Calculated properties

Calculations on monoclinic AlGaO3 in C2/m with PBE+D3(BJ) (remark: doubtful: it includes the strain energy of another functional's geometry) yield an E_f of -2.45 eV per atom.
Calculations on the (100) surface of PtNiSi2 in Pmn21 (3.5 Å film) with DFT (PBEsol) yield a density of states N(E) averaged over approximately EF ± 0.2 eV of 0.740 states/eV per atom.
Calculations on ordered Sn0.5Si0.25Ge0.25O2 in Immm with DFT (PBE) yield a hole effective mass (harmonic mean over directions) of 1.421 mₑ, a GH of 108.0 GPa, a Hill-averaged Young's modulus of 275.3 GPa, a largest normal-mode wavenumber at the simulation cell's Brillouin-zone center of 773.1 cm^-1 and an excess enthalpy over a mechanical mixture of Cmmm SnGeO4 and Cmmm SnSiO4 of 3.160 meV per atom.
Calculations on the (11-20) surface plane of WSiC2 in P3m1 (4.6 Å film) with optB86b-vdW (remark: doubtful: it includes the strain energy of another functional's geometry) yield a surface energy of 2.36 J m-2.
With DFT (LDA), we obtain for a (001) film of Rh2Al9 (about 9 Å thick) a density of states N(E) averaged over approximately EF ± 0.2 eV of 0.344 states/eV per atom.
Calculations on LiBGeO4 in I-4 with DFT (PBE) yield an a of 4.551 angstrom and a lattice parameter c of 6.989 angstrom. When it is measured, a = 4.502, c = 6.901 Å (single crystal, single-crystal XRD).
Calculations on the (010) surface of MgSiP2 in Pna21 (12.1 Å film) with DFT (PBE) yield a computed band gap of 1.69 eV. Measurements on bulk MgSiP2 (chalcopyrite, I-42d) find a band gap of 2.03 eV.
With PET-OMat-S (machine-learned potential), we obtain for the (11-20) surface of CaInAl2As in P3m1 (6.6 Å film) a surface energy of 0.38 J m-2.